| Compound | Symmetry | System | Theory | Remark | Calculated lowest direct band-gap energy E_dir [eV] | experiment |
|---|---|---|---|---|---|---|
| AgO4I | I-42m | biaxial ε_∥ = -1%, (001) plane | PBE+D3(BJ) | doubtful: the gap is so narrow that the bands may be crossed or inverted | 0.746 | - |
| Y2La4O9 | R3 | biaxial ε_∥ = +1%, (0001) plane | WC | - | 3.955 | - |
| ZnPb2S3 | I4/mmm | - | SCAN | - | 1.287 | - |
| rutile germanium dioxide | - | - | GW (G₀W₀@PBE) | - | 4.050 | band gap = 4.6 eV (rutile, single crystal, spectroscopic ellipsometry) |
| CdCl2 (cadmium chloride) | R-3m | under biaxial strain of +3% in the (0001) plane, other dimensions fixed | PW91 | - | 3.347 | unstrained CdCl2 (R-3m): band gap = 6.4 eV (single crystal, near-normal-incidence reflectance) |
| NbPbCaLiO6 | F-43m | - | GGA-PBEsol | - | 2.090 | - |
| PtHfS4 | P2/m | biaxial ε_∥ = +1.5%, (100) plane | HSE06@PBE | - | 1.889 | - |
| ordered Sn0.5Si0.5S2 | P3m1 | - | HSE | - | 2.213 | - |
| FePI | Pmn21 | - | GGA-PBEsol | - | 0.726 | - |
| ordered Sn0.5Ge0.5Se | - | freestanding sheet, in-plane strain: +2.4%, biaxial | PW91 | - | 1.304 | - |
| α-gallium nitride | - | biaxial ε_∥ = -0.75%, (0001) plane | PBE0@PBE | - | 3.634 | unstrained GaN (wurtzite, P63mc): band gap = 3.4 eV (optical) |
| BaTiO3 (barium titanate) | R-3 | - | WC | - | 3.603 | BaTiO3 (tetragonal, P4mm): smallest direct gap = 3.13 eV (single crystal, 298 K, from k^2 extrapolation, optical absorption edge) |
| brookite (titanium dioxide) | - | biaxial ε_∥ = +1.2%, (001) plane | HSE | - | 3.766 | unstrained TiO2 (brookite, Pbca): band gap = 3.0 eV |
| AlInPAs | Pmm2 | - | PBE0@PBE | - | 2.420 | - |
| WSeS (tungsten sulfoselenide) | - | freestanding sheet | r2SCAN+SOC | - | 1.527 | - |
| ScLuSi2O7 | C2 | at p = 8 GPa | r2SCANh | - | 6.516 | - |
| α-HgI2 | P42/nmc | -1.2% biaxial strain in the (001) plane | r2SCAN+rVV10 | - | 1.406 | unstrained HgI2 (red tetragonal, P42/nmc): band gap = 2.1 eV (300 K) |
| ZnMg2O3 | Immm | biaxial ε_∥ = +1%, (010) plane | HSE06@PBE | - | 4.796 | - |
| wurtzite SiGe | P63mc | - | HSE | - | 1.083 | - |
| Cs2AgScCl6 | Fm-3m | - | GGA-PBE | - | 3.362 | - |
| BiLiO2 | R-3m | - | GGA-PBEsol | - | 1.359 | - |
| AlGaInN3 | Cm | under biaxial strain of -1.5% in the (001) plane, other dimensions fixed | GGA-PBEsol | - | 1.385 | - |
| CdTiPAs | R3m | +2% biaxial strain in the (0001) plane | HSE | - | 1.586 | - |
| HfZrO4 | P-4m2 | +3% biaxial strain in the (100) plane, other dimensions held | GW (G₀W₀@PBE) | - | 5.848 | - |